DFT results

ThCr2Si2-type BaPd2As2 (I4/mmm, No. 139) by PBE+D3 => lattice constant a 4.463 Å, lattice constant c 10.374 Å [measured: a = 4.489, c = 10.322 Å (ThCr2Si2-type tetragonal, single crystal, 300 K, powder X-ray diffraction)]
LiV3O8 (P21/m, No. 11) by HSEsol => calculated band gap 3.04 eV
beta-K2CrO4 by optB88-vdW => formation energy -2.27 eV/atom [measured: formation enthalpy -1404 kJ/mol (298 K)]
cubic CsPbCl3 by r²SCAN0 => calculated band gap 3.67 eV